DFT results

We ran rSCAN on AcCuTeO6 (space group P312) and found that its max. atomic spin moment m_s is 0.959 μB.
We ran SCAN on NiPbF6 (space group R-3) and found that its max. atomic spin moment m_s is 1.763 μB.
We ran revTPSS on Cs2IrBr5 (space group P4/mmm, no. 123) (remark: doubtful) and found that its max. atomic spin moment m_s is 0.012 μB.
We ran GGA-PBEsol on Fe2Pt3Pd2 (space group C2/m, no. 12) (up-up-down magnetic order) and found that its max. atomic spin moment m_s is 3.007 μB, its relative energy ΔE (FM start = 0) is 154.0 meV per Fe atom, its density of states within about 0.4 eV of the Fermi energy is 1.255 states/eV per atom and its DOS spin polarization near E_F is -3.44 %.
When Sr3RuFe2O9 (space group P-3m1, no. 164) (biaxial ε_∥ = +0.5%, (11-20) plane) is calculated with HSE, the max. atomic spin moment m_s is 3.961 μB.
We ran DFT-LDA on Y3Ni2MnAl3 (space group P-62m, no. 189) (moments aligned in the same direction) and found that its max. atomic spin moment m_s is 1.859 μB.
When CdMnOS (space group Pmmn, no. 59) (up-up-down-down antiferromagnetic order) is calculated with DFT-LDA, the max. atomic spin moment m_s is 3.009 μB and the ΔE vs. the calculation with initially parallel spins is 18.18 meV per Mn atom.
We ran r²SCAN on PuBr3 (space group P63/m) and found that its max. atomic spin moment m_s is 5.042 μB.
We ran r²SCAN on CoCr2SnO6 (space group R3, no. 146) (with the lattice vectors of MnCr2SnO6) and found that its max. atomic spin moment m_s is 2.912 μB.
We ran HSE on Lu2V2O7 (space group Fd-3m, no. 227) (with the lattice vectors of Lu2Zr2O7) and found that its max. atomic spin moment m_s is 1.042 μB. When unstrained Lu2V2O7 (Fd-3m) is measured, the ordered moment is 0.97 μB (powder, for V, 5 K, SQUID saturation moment per V).
When CsKVF2Br4 (space group I-4m2, no. 119) (with the lattice vectors of CsRbVF2Br4) is calculated with MS2, the max. atomic spin moment m_s is 0.948 μB.
When NaCrSe2 (space group R-3m, no. 166) is calculated with WC, the max. atomic spin moment m_s is 2.791 μB, the magnetocrystalline anisotropy energy (positive for an easy axis) is 0.006 meV/atom, the magneto-crystalline anisotropy energy (MAE) per volume (positive values favour an easy axis) is 0.050 MJ/m³ and the m_L (most magnetic element) is 0.000 μB. In experiments on it, the ordered moment is 2.3 μB (for Cr, neutron diffraction).
We ran GGA-PBEsol on chromium monoxide (CrO) (space group P4_2/mmc, no. 131) (biaxial ε_∥ = -1.6%, (001) plane) and found that its max. atomic spin moment m_s is 2.969 μB, its magnetocrystalline anisotropy energy (positive for an easy axis) is -0.088 meV/atom, its magneto-crystalline anisotropy energy (MAE) per volume (positive values favour an easy axis) is -1.320 MJ/m³, its m_L (most magnetic element) is -0.014 μB, its energy relative to the unstrained structure is 2.094 meV/atom and its mean biaxial stress (tension positive) is -1.710 GPa.
We ran GGA-PBEsol on BaCu3O4 (space group Cmmm, no. 65) (uniaxial strain ε = +0.75% along [001]) (remark: doubtful) and found that its max. atomic spin moment m_s is 0.182 μB and its energy relative to the unstrained structure is 0.037 meV/atom.
We ran GGA-PBEsol on SrCuNi2F8 (space group Cmmm, no. 65) and found that its max. atomic spin moment m_s is 1.602 μB.
We ran GGA-PBEsol on Gd3RuO7 (space group Cmcm, no. 63) (biaxial ε_∥ = -2.25%, (010) plane) and found that its max. atomic spin moment m_s is 6.795 μB, its energy relative to the unstrained structure is 14.83 meV/atom and its mean biaxial stress (tension positive) is -8.076 GPa.
We ran HSE on NbMnFeGa (space group P-43m, no. 215) and found that its max. atomic spin moment m_s is 3.817 μB.
We ran PBEsol+SOC on YMn2O6 (space group P-31m, no. 162) and found that its max. atomic spin moment m_s is 2.389 μB and its largest orbital moment magnitude on any atom is 0.024 μB.
We ran HSE on BaVO2H (space group P4/mmm, no. 123) and found that its max. atomic spin moment m_s is 1.791 μB.
We ran HSE on Li14MnCuO9 (space group P3, no. 143) (biaxial ε_∥ = +3%, (0001) plane) and found that its max. atomic spin moment m_s is 4.009 μB.
We ran DFT-LDA on Cs2LiCrH6 (space group P-3m1, no. 164) (magnetic ordering: ferromagnetic) and found that its max. atomic spin moment m_s is 2.049 μB.
When RuF2Br2 (space group Cmmm, no. 65) is calculated with HISS (remark: not the ground state), the max. atomic spin moment m_s is 1.440 μB.
When CoOF (space group P41212) (on the lattice of TiOF) is calculated with HSE, the max. atomic spin moment m_s is 3.121 μB.
We ran HSE on Ba2LuRuO6 (space group Fm-3m) (started as P-1) (remark: not the ground state) and found that its max. atomic spin moment m_s is 2.141 μB and its relative energy vs. the Fm-3m polymorph is 0.00 meV/atom. Experiment gives it an ordered moment of 2.43 μB (powder, for Ru, 5 K, elastic neutron scattering).